## Mo3Nb (C2/m), atomic ordering with R-3m symmetry
DFT-PBEsol results
theoretical density: 10.01 g cm⁻³
average nearest-neighbor distance ⟨dNN⟩: 2.735 Å

## AlTiIn4As5P (Cm)
DFT-PBE results
theoretical density: 4.770 g cm⁻³
average nearest-neighbor distance ⟨dNN⟩: 2.563 Å
length of lattice vector a: 18.52 Å
unit-cell edge length b: 4.247 Å
length of lattice vector c: 8.570 Å
β (conventional cell): 103.9 degrees

## TiRu (Pm-3m)
DFT (LDA) results
theoretical density: 8.951 g cm⁻³
average nearest-neighbor distance ⟨dNN⟩: 2.618 Å
length of lattice vector a: 3.023 Å
Ti-site bond length averaged over the 8 nearest neighbours: 2.618 Å
expt.: a = 3.06 Å

## Al4PtCoCu2 (Cmmm)
DFT-r2SCAN results
theoretical density: 7.842 g cm⁻³
average nearest-neighbor distance ⟨dNN⟩: 2.528 Å
length of lattice vector a: 5.914 Å
unit-cell edge length b: 11.71 Å
length of lattice vector c: 2.990 Å
Cu-site bond length averaged over the 14 nearest neighbours: 2.737 Å

## lanthanum nickel borocarbide (I4/mmm)
DFT-PBEsol results
theoretical density: 7.050 g cm⁻³
average nearest-neighbor distance ⟨dNN⟩: 1.886 Å
length of lattice vector a: 3.746 Å
length of lattice vector c: 9.732 Å
La-site bond length averaged over the 4 nearest neighbours: 2.649 Å
expt.: a = 3.801 Å (298 K)

## Fe3OsB8 (Amm2)
DFT (LDA) results
theoretical density: 7.934 g cm⁻³
average nearest-neighbor distance ⟨dNN⟩: 1.859 Å
length of lattice vector a: 4.435 Å
unit-cell edge length b: 5.516 Å
length of lattice vector c: 7.600 Å
Fe-site bond length averaged over the 8 nearest neighbours: 2.067 Å

## ferrous fluoride (P4_2/mnm)
DFT-PBEsol results
remark: not the ground state
theoretical density: 4.444 g cm⁻³
average nearest-neighbor distance ⟨dNN⟩: 2.012 Å
length of lattice vector a: 5.008 Å
length of lattice vector c: 2.796 Å
Fe-site bond length averaged over the 6 nearest neighbours: 2.052 Å
expt.: density = 4.28 g/cm³ (rutile), a = 4.696, c = 3.308 Å (experiment column)

## Ga2NSb (P3m1)
DFT-PBEsol results
theoretical density: 6.151 g cm⁻³
average nearest-neighbor distance ⟨dNN⟩: 2.154 Å
length of lattice vector a: 3.544 Å
length of lattice vector c: 6.830 Å
N-site bond length averaged over the 4 nearest neighbours: 2.061 Å

## CuBO2 (P2_1/c)
DFT-PBEsol results
theoretical density: 3.978 g cm⁻³
average nearest-neighbor distance ⟨dNN⟩: 1.490 Å
length of lattice vector a: 6.476 Å
unit-cell edge length b: 4.569 Å
length of lattice vector c: 6.202 Å
β (conventional cell): 104.6 degrees

## Ca2OS (P-4m2)
rev-vdW-DF2 results
theoretical density: 3.054 g cm⁻³
average nearest-neighbor distance ⟨dNN⟩: 2.641 Å
length of lattice vector a: 4.585 Å
length of lattice vector c: 3.316 Å
Ca-site bond length averaged over the 4 nearest neighbours: 2.641 Å

## Ag5Cu2Sn5 (P3m1)
rev-vdW-DF2 results
theoretical density: 8.560 g cm⁻³
average nearest-neighbor distance ⟨dNN⟩: 2.869 Å
length of lattice vector a: 3.174 Å
length of lattice vector c: 28.02 Å
d_avg (Sn site to first-shell neighbours): 3.149 Å

## NiPdCoFe (Pmmm)
DFT-PBE results
theoretical density: 9.396 g cm⁻³
average nearest-neighbor distance ⟨dNN⟩: 2.568 Å
length of lattice vector a: 3.624 Å
unit-cell edge length b: 3.638 Å
length of lattice vector c: 3.751 Å
Co-site bond length averaged over the 12 nearest neighbours: 2.596 Å